Calculated properties

We ran DFT-r2SCAN on PdAu4 [I4/m] and found that its atomic volume is 16.9 Å^3/atom. When MgCdBe2Te4 [Pc] is calculated with DFT-r2SCAN, the magnetization M is 0.00 Bohr magnetons per atom. We ran r2SCAN+rVV10 on Li9Pt2Ir8Te20 [#164] and found that its atomic volume is 21.9 Å^3/atom. We ran DFT-r2SCAN on Cu2Ta4O11 [#2] and found that its ρ_calc is 8.09 g/cc, its ΔE vs. competing phases is 59 meV atom⁻¹ and its energy of cohesion is 6.75 eV/atom. We ran DFT-r2SCAN on Sr2PtGeO6 [#225] and found that its magnetization M is 0.00 Bohr magnetons per atom. When InSe [#140] is calculated with r2SCAN+rVV10, the formation energy from the elements is -0.56 eV/atom. When InSe (phase not stated) is measured, the formation enthalpy is -118 kJ/mol (powder, 298.15 K, uncertainty 13 kJ/mol, auxiliary data not documented, oxygen combustion calorimetry). We ran DFT-r2SCAN on CaTi4Sn3O12 [P21/m] and found that its atomic volume is 14.3 Å^3/atom. When NaCa3Zr4N8 [#166] is calculated with DFT-r2SCAN, the formation energy from the elements is -1.56 eV/atom. When Cd5Te4Se [I-4] is calculated with DFT-HSE06, the theoretical energy band gap is 1.18 eV. Experimentally, Cd5Te4Se (alloy, F-43m) has a band gap of 1.43 eV (photoluminescence). We ran DFT-HSE06 on YAg3Sc2S6 [#157] and found that its theoretical energy band gap is 2.67 eV. We ran DFT-r2SCAN on CaRhO3 [#148] and found that its ρ_calc is 5.11 g/cc, its ΔE vs. competing phases is 85 meV atom⁻¹, its energy of cohesion is 5.04 eV/atom and its D(EF) is 0.08 per eV per atom. We ran DFT-HSE06 on corundum-type Ir2O3 (ISPIN = 1) and found that its theoretical Eg (direct) is 2.80 eV and its ρ_calc is 13.24 g/cc.